crystal & symmetry & case & experimental value & method & remark & result \\
\hline
TaC & P6$_{3}$mc & - & - & DFT (PBEsol) & - & density of states within about 0.4 eV of the Fermi level 0.359 states/eV per atom \\
TaSe$_{2}$ & C2/m & - & - & PBE+D3(BJ) & - & mean spacing of the layers 6.079 Å \\
Sn2SbGaTe5 & P3m1 & - & - & rVV10 & - & density 6.090 g/cm³; mean distance to the nearest neighbour 3.064 Å; lattice constant a 4.392 Å; lattice constant c 17.41 Å; mean distance from Sn to its 6 nearest neighbours 3.179 Å \\
ordered Hg$_{0.5}$Zn$_{0.5}$Te & P6$_{3}$mc & - & - & DFT (PBEsol) & - & calculated gap between filled and empty levels 0.000 eV \\
ordered Mg$_{0.5}$Zn$_{0.5}$O & P-4m2 & - & - & rigid-ion Morse (force field) & - & shear modulus (Hill average) 33.76 GPa; Young's modulus (Hill average) 93.53 GPa; energy of mixing from ZnO and MgO in the F-43m structure -0.207 meV/atom \\
In$_{3}$Al$_{2}$GaS$_{6}$ & - & two-dimensional crystal & - & SevenNet-l3i5 (machine-learned potential) & doubtful: the cell and its end members may not have kept one structure & energy of mixing from InGaS2 and InAlS2 as such sheets -7.587 meV/atom \\
tetragonal AgGaS$_{2}$ & - & neutral antisite Ag on the Ga sublattice, periodic cell with 32 atoms & - & r2SCAN meta-GGA & - & mean outward shift of the defect site's first shell of neighbours 0.161 Å; largest shift of a host atom 0.162 Å \\
CuGaS$_{2}$ & R-3m & - & - & vdW-DF & - & density of states within about 0.4 eV of the Fermi level 0.356 states/eV per atom \\
ordered In$_{0.5}$Ga$_{0.5}$Bi & R-3m & (11-20)-oriented surface, 6.4-Å-thick slab & - & WC & - & calculated band gap 0.00 eV \\
TlYS$_{2}$ & R-3m & neutral antisite Y on the Tl sublattice, 28-atom simulation cell, with respect to the elemental phases & - & r2SCAN meta-GGA & - & formation energy -0.09 eV \\
ScNbC$_{2}$ & R-3m & - & - & PET-OMAD-S (machine-learned potential) & - & formation energy -0.68 eV/atom \\
zuktamrurite (FeP$_{2}$) & - & (010)-oriented surface, 11.2-Å-thick slab & - & DFT (PBEsol) & doubtful & electron affinity 5.18 eV \\
BiSb$_{3}$Se$_{3}$Te$_{3}$ & Cm & - & - & r2SCAN+rVV10 & - & calculated widest gap near the Fermi level 0.388 eV; calculated gap between filled and empty levels 0.388 eV \\
SrSnN$_{2}$ & P4/nmm & - & - & SevenNet-0+D3(BJ) (machine-learned potential) & - & volume 16.7 Å³/atom \\
zinc-blende Si$_{0.5}$Ge$_{0.5}$ & - & - & Si0.5Ge0.5 (alloy, amorphous): optical gap 1.45 eV (film, hydrogenated a-Si,Ge:H, about 50 at.% Ge, glow discharge, Tauc plot) & GW (G0W0@PBEsol) & - & calculated band gap 0.99 eV \\
Y$_{3}$HoN$_{4}$ & Pm-3m & - & - & PET-OMat-S (machine-learned potential) & - & bulk modulus 156 GPa \\
PdSe2 & Pa-3 & - & - & DFT (PBEsol) & - & density of states within about 0.4 eV of the Fermi level 0.558 states/eV per atom \\
InB$_{3}$P$_{2}$Sb$_{2}$ & R3m & (11-20)-oriented surface, 3.7-Å-thick slab & - & HSE03 & - & calculated band gap 1.48 eV \\
orthorhombic CaCl$_{2}$ & Pnnm & (010)-oriented surface, 9.7-Å-thick slab & - & DFT (PBEsol) & doubtful: it includes the strain energy of another functional's geometry & surface energy 0.28 J/m2 \\
Li$_{3}$Ag & P6$_{3}$/mmc & - & - & WC & - & formation energy -0.14 eV/atom \\
rock-salt InN & Fm-3m & - & InN (P63mc): volume 15.39 Å³/atom (diffraction) & DFT (PBEsol) & - & volume 12.6 Å³/atom \\
L12 Pt$_{3}$Zn & - & (111)-oriented surface, 6.7-Å-thick slab & - & DFT (PBEsol) & - & mean distance to the nearest neighbour 2.704 Å; distance between the film's outermost nuclei 4.580 Å; shortest distance between two atoms 2.691 Å \\
WMoGeSi3 & Amm2 & (010) surface, 6.9 Å film & - & DFT (PBE) & - & work function 4.30 eV \\
In$_{3}$PSb$_{2}$ & Imm2 & (010)-oriented surface, 20.1-Å-thick slab & - & HSE03 & - & electron affinity 4.07 eV \\
GaBSb2 & P-4m2 & neutral Sb-on-Ga antisite, 64-atom cell & - & HSE03 & - & largest spin moment on one atom 0.001 μB \\
HfSnO$_{4}$ & P2$_{1}$/m & (010)-oriented surface, 7.0-Å-thick slab & - & DFT (PBEsol) & doubtful: it includes the strain energy of another functional's geometry & surface energy 1.17 J/m2 \\
ordered Zr$_{0.5}$Ti$_{0.5}$O$_{2}$ & P2/c & (001)-oriented surface, 7.6-Å-thick slab & - & DFT (PBEsol) & - & ionization potential 6.18 eV \\
V$_{2}$C & P-3m1 & - & - & DFT (PBE) & - & density of states within about 0.2 eV of the Fermi level 0.505 states/eV per atom; mean Fermi velocity 2.252 10⁵ m/s \\
InAl2Sb3 & P3m1 & - & - & SCAN & doubtful: it includes the strain energy of another functional's geometry & formation energy -0.19 eV/atom \\
TlInP$_{2}$ & R3m & (11-20)-oriented surface, 10.7-Å-thick slab & - & PBE+D3(BJ) & doubtful: it includes the strain energy of another functional's geometry & surface energy 0.69 J/m2 \\
C54-TiSi$_{2}$ & - & (010)-oriented surface, 4.1-Å-thick slab & - & SevenNet-0 (machine-learned potential) & - & surface energy 1.58 J/m2 \\
MgGeP2 & I-42d & - & - & r2SCAN meta-GGA & - & highest zone-centre vibration of the computed cell 390.3 cm⁻¹ \\